With LDA, we obtain for Mg2ScTaO6 (space group Pmm2) (remark: doubtful: it relaxed to a cell whose proportions differ from the given one's by over 8%) a volume of 12.6 Å³ per atom.
With PET-MAD-S 1.6 (machine-learned potential), we obtain for rock-salt scandium monoantimonide (space group Fm-3m) a volume of 25.6 Å³ per atom. Measurements on it find a volume of 24.87 Å³/atom (diffraction).